PBE0 predicts that In$_2$Eu$_3$P$_4$ (Pnnm, #58) has a volume per atom of 26.1 Å^3/atom. Experimentally, it has a volume of 25.59 Å³/atom (90 K, diffraction).

rVV10 predicts that Sn$_3$Ce (Pm-3m, #221) has a volume per atom of 27.3 Å^3/atom. Measurements on Sn3Ce (Pm-3m) find a volume of 26.14 Å³/atom (diffraction).

RPBE predicts that Os2Si3 (Pbcn) has a volume per atom of 14.4 Å^3/atom. In the lab, Os2Si3 (Pbcn) shows a volume of 13.74 Å³/atom (diffraction).

HSE06+D3 gives ZrSiS (P4/nmm, #129) a volume per atom of 16.1 Å^3/atom. In experiments on ZrSiS (P4/nmm), the volume is 16.95 Å³/atom (diffraction).

PBE0 gives rock-salt BaS (Fm-3m) a volume per atom of 32.9 Å^3/atom. In experiments on it, the volume is 32.58 Å³/atom (diffraction).

LAK gives GaVCo$_2$ (Fm-3m, #225) a volume per atom of 12.5 Å^3/atom. In experiments on it, the volume is 12.08 Å³/atom (diffraction).

revPBE+D3 predicts that rock-salt BaSe has a volume per atom of 35.5 Å^3/atom. In the lab, it shows a volume of 35.94 Å³/atom (diffraction).

MACE-MPA-0 (a learned potential that was trained on PBE), at its own relaxed structure and not DFT's predicts that α-PdTi has a volume per atom of 15.6 Å^3/atom. Experiment gives PdTi (Pm-3m) a volume of 16.08 Å³/atom (diffraction).

GGA-PBE predicts that MnBi$_2$Te$_4$ (R-3m, #166) has a volume per atom of 33.3 Å^3/atom. Experiment gives it a volume of 31.69 Å³/atom (diffraction).

HSE06+D3 gives cubic UN a volume per atom of 14.3 Å^3/atom. Measurements on it find a volume of 14.56 Å³/atom (diffraction).

vdW-DF3-opt2 gives FeAl2O4 (Fd-3m) a volume per atom of 9.7 Å^3/atom. Measurements on it find a volume of 9.69 Å³/atom (diffraction).

vdW-DF-cx predicts that tetradymite-type Sb2Te2Se (R-3m) has a volume per atom of 30.1 Å^3/atom. As measured, it has a volume of 30.32 Å³/atom (302 K, diffraction).